First-principles data

| crystal | space group | case | theory | remark | result | experimental value |
|---|---|---|---|---|---|---|
| tantalum(V) oxide | Cmmm | +2% biaxial strain parallel to (001), zero out-of-plane strain | DFT-PBEsol | - | computed direct band gap 2.713 eV | unstrained Ta2O5 (Amm2): band gap 4.0 eV (powder, diffuse reflectance) |
| Sc$_2$ZnAl | Pmma | - | BEEF-vdW | - | near-Fermi-level density of states (DOS, window half-width ≈ 0.2 eV) 0.709 states/eV per atom | - |
| Zr$_5$Mo | C2/m | (001) plane strained biaxially by +2.4% | DFT-r2SCAN | without LO-TO splitting | top zone-centre optical mode 188 cm-1 | - |
| ZrRh$_2$Ga | I4/mmm | - | DFT-PBEsol | - | min. optical phonon freq. at Γ (imag. as negative) 143.9 cm-1; basal-plane resistivity due to electron-phonon scattering at room temperature 72.62 μΩ cm; c-axis electron-phonon resistivity at room temperature 6.072 μΩ cm; λ$_e$-ph 0.255; electron mean free path λ (300 K) 11.79 nm | - |
| Ni2SnGe3 | Pn-3m | - | DFT (LDA) | - | ΔH$_f$ -0.1 eV atom⁻¹ | - |
| lanthanum monosilicate | I4$_1$/amd | - | DFT-PBEsol | - | single-crystal elastic constant C13 87.06 GPa; single-crystal elastic constant C33 149.9 GPa; single-crystal elastic constant C44 54.47 GPa; polycrystalline Poisson's ratio ν (Hill average) 0.318; polycrystalline P-wave velocity 6.377 km s⁻¹; polycrystalline transverse sound velocity 3.292 km s⁻¹ | - |
| Sb$_4$S$_5$Te | C2/m | - | PET-OMAD-S (machine-learned potential) | - | shear modulus (VRH average) 12.40 GPa; Young's modulus (Voigt–Reuss–Hill average) 31.25 GPa; polycrystalline Poisson's ratio ν (Hill average) 0.260; polycrystalline P-wave velocity 3.132 km s⁻¹; polycrystalline transverse sound velocity 1.783 km s⁻¹; Debye temperature derived from elastic moduli 184.0 K | - |
| Ag2CdVS2Te2 | Fmm2 | - | r2SCAN+rVV10 | - | near-Fermi-level density of states (DOS, window half-width ≈ 0.2 eV) 0.210 states/eV per atom; electron spin polarization in an energy window around E$_F$ 52.23 %; largest atomic spin magnetic moment 1.351 Bohr magnetons | - |
| Au2AgAl | R-3m | - | r2SCAN+D3(BJ) | - | min. optical phonon freq. at Γ (imag. as negative) 54.13 cm-1 | - |
| Co2Si | P-62m | - | DFT-r2SCAN | - | ΔH$_f$ -0.3 eV atom⁻¹ | Co2Si (Pnma): formation enthalpy -115 kJ/mol, or -0.399 eV/atom (298 K) |
| Sc$_2$Se$_2$Te | R3m | - | rVV10 | - | min. optical phonon freq. at Γ (imag. as negative) 55.94 cm-1 | - |
| W$_2$RuPt | Cmmm | - | SOGGA11 | - | computed VBM–CBM gap 0.0 eV | - |